First-principles data

Q: What does AM05 give for tetragonal YPt4CuGa2 [P4/mmm] (using the YRh4CuGa2 cell parameters)?
A: The mean density of states in a window of roughly ±0.2 eV centred on EF is 0.542 states/eV per atom.

Q: What does PET-OMAD-S (machine-learned potential) give for monoclinic Mg6S5Se [C2/m]?
A: The volume per atom is 17.9 Å³ per atom.

Q: What does HSE06 hybrid DFT give for AgAlTe2 [P-4m2] (remark: without LO-TO splitting)?
A: The maximum zone-center phonon frequency (no LO-TO splitting) is 347 cm^-1.

Task: estimate the MACE-MPA-0 (machine-learned potential) result for orthorhombic BaZnCdO3 [Imm2].
Answer: ΔE_mix vs. Immm BaZn2O3 and Immm BaCd2O3 20.12 meV per atom

Task: estimate the PET-OMAD-S (machine-learned potential) result for Ta2TiN3 [Cm].
Answer: volume per atom 10.3 Å³ per atom

Task: estimate the WC result for ScAsO4 [P21/c] (remark: doubtful: it includes the strain energy of another functional's geometry).
Answer: E_form -2.29 eV/atom

Q: What does HSE06 hybrid DFT give for tetragonal Ta4Au [I4/m] (remark: without LO-TO splitting)?
A: The maximum zone-center phonon frequency (no LO-TO splitting) is 185 cm^-1.

Task: estimate the r2SCAN meta-GGA result for rhombohedral PbSnSSe [R3m] (remark: without LO-TO splitting).
Answer: maximum zone-center phonon frequency (no LO-TO splitting) 228 cm^-1

Task: estimate the PBEsol0 result for Na2SnGeCl6 [R3] (-1.5% uniaxial strain along [1-100], other dimensions held).
Answer: computed smallest direct gap 5.270 eV

Task: estimate the DFT-LDA result for trigonal RbPtO6I [P312] (+0.8% isotropic strain within the (11-20) plane).
Answer: computed smallest direct gap 2.053 eV

Task: estimate the vdW-DF-C09 result for RbHgScF6 [P312] (-2.4% uniaxial strain along [11-20]).
Answer: volume per atom 18.6 Å³ per atom

Q: What does DFT (PBEsol) give for rhombohedral MgZn4S4Te [R3m] (remark: doubtful: the gap is so narrow that the bands may be inverted)?
A: The CBM effective mass is 0.15 mₑ.

Q: What does r2SCAN+rVV10 give for rhombohedral barium carbonate [R3m] (-0.5% isotropic strain within the (0001) plane) (remark: doubtful: it relaxed to a cell whose proportions differ from the given one's by over 8%)?
A: The volume per atom is 14.4 Å³ per atom.
Measurements on unstrained BaCO3 (Pnma) find a volume of 15.19 Å³/atom (diffraction).

Task: estimate the r2SCAN meta-GGA result for CaMgGa3 [I-4m2].
Answer: bulk resistivity at room temperature 14.3 μΩ·cm

Task: estimate the r2SCAN meta-GGA result for BaBiPO6 [P312].
Answer: volume per atom 14.6 Å³ per atom

Q: What does SevenNet-l3i5 (machine-learned potential) give for rocksalt barium oxide (-2.4% isotropic strain within the (001) plane)?
A: The volume per atom is 21.5 Å³ per atom.

Task: estimate the DFT-LDA result for rhombohedral InAl4P5 [R3m].
Answer: computed bandgap 0.97 eV

Q: What does DFT (PBEsol) give for hexagonal K2Be2PAs [P-6m2]?
A: The computed smallest direct gap is 0.945 eV.

Task: estimate the MACE-MPA-0 (machine-learned potential) result for ScNbO4 [I41/a] (remark: doubtful: the cell is unstable against strain in DFT).
Answer: elastic modulus C11 302.0 GPa, elastic modulus C12 134.8 GPa, elastic modulus C13 63.04 GPa, elastic modulus C33 184.4 GPa and elastic modulus C44 -4.40 GPa

Task: estimate the N12-SX result for cubic Ru2AlSi [Fm-3m].
Answer: mean density of states in a window of roughly ±0.2 eV centred on EF 0.251 states/eV per atom and avg. Fermi velocity vF 9.611 10⁵ m/s

Q: What does BLYP give for rhombohedral Mo2CrMn3 [R-3m] (+0.5% isotropic strain within the (0001) plane)?
A: The mean density of states in a window of roughly ±0.2 eV centred on EF is 1.548 states/eV per atom, the E_strained − E_unstrained is 0.594 meV per atom and the direction-averaged in-plane stress σip (positive for tension) is 1.758 GPa.

Q: What does r2SCAN meta-GGA give for KLaSTe [R3m] (remark: without LO-TO splitting)?
A: The maximum zone-center phonon frequency (no LO-TO splitting) is 204 cm^-1.

Q: What does HSE06 hybrid DFT give for monoclinic GaAl3N3Sb [Cm] (remark: without LO-TO splitting)?
A: The maximum zone-center phonon frequency (no LO-TO splitting) is 834 cm^-1.

Q: What does HSEsol give for trigonal Sn5Pb4Si3 [P3m1]?
A: The computed bandgap is 0.00 eV.

Task: estimate the TM result for 2Ha-tantalum diselenide (uniaxially strained by +0.8% along [1-100]).
Answer: computed bandgap 0.00 eV
Experiment gives unstrained TaSe2 (2H, P63/mmc) a band gap of 0 eV (a metal, no gap).

Q: What does HSE06+D3(BJ) give for rhombohedral silicon phosphide [R3m]?
A: The computed bandgap is 0.84 eV.
Experimentally, SiP (Cmc21) has a band gap of 1.71 eV.

Q: What does PET-MAD-S 1.6+D3(BJ) (machine-learned potential) give for hexagonal CaAlPO [P6_3mc]?
A: The bulk modulus K is 85 GPa.

Task: estimate the B3PW91 result for monoclinic Au2InGaSe2Te2 [C2].
Answer: computed smallest direct gap 0.855 eV

Q: What does HSE06 hybrid DFT give for BaCaGa [P4/nmm]?
A: The E_form is -0.30 eV/atom.

Q: What does r2SCAN+D3(BJ) give for monoclinic MgThI4Br2 [C2/m]?
A: The average distance from I to its 2 nearest neighbors is 3.011 Å and the average distance from Br to its 2 nearest neighbors is 2.769 Å.

Task: estimate the vdW-DF2 result for tetragonal MoIr [P4/mmm].
Answer: mean density of states in a window of roughly ±0.2 eV centred on EF 0.588 states/eV per atom and avg. Fermi velocity vF 6.777 10⁵ m/s

Task: estimate the DFT (PBEsol) result for Zn5SSe4 [I-4m2] (remark: without LO-TO splitting).
Answer: maximum zone-center phonon frequency (no LO-TO splitting) 299 cm^-1